Computed values

Compound, Symmetry, Case, Functional, Calculated band gap [eV], observed
diamond cubic elemental silicon, "Fd3̄m, #227", -, HSE, 1.28, band gap 1.1 eV (bulk)
AlSb, F-43m, -, GW (G0W0@LDA), 1.57, band gap 1.68 eV (27 K)
tetragonal ordered Hf₀.₅Ti₀.₅N, "P4/mmm, #123", shear strain of +1.2% between the [100] and [001] directions, GGA-PBEsol, 0.00, -
Sn2GeSi2, R3m, "+2% biaxial strain in the (0001) plane, other dimensions held", DFT-LDA, 0.00, -
monoclinic ordered In₀.₇₅Ga₀.₂₅Te₀.₃₇₅Se₀.₆₂₅, "Pm, #6", -, SCAN, 0.46, -
GaAl2As3, P3m1, +1.6% uniaxial strain along [1-100], HSE06@PBE, 1.75, -
zinc-blende cadmium(II) sulfide, -, -, GW (G0W0@PBE), 1.94, "band gap 2.4 eV (zincblende, 300 K, direct)"
PtTe₂ (platinum ditelluride), -, "2D sheet, ε_biax = +4% in plane", GGA-PBE, 0.64, -